DFT results

- FeNi (Pmma), on the lattice of FePd: DFT (PBEsol) magnetic moment 1.75 μB/atom [experiment: unstrained Fe0.5Ni0.5 (alloy, Fm-3m): saturation moment per atom = 1.69 μB (experimental value quoted from Swartzendruber et al.)]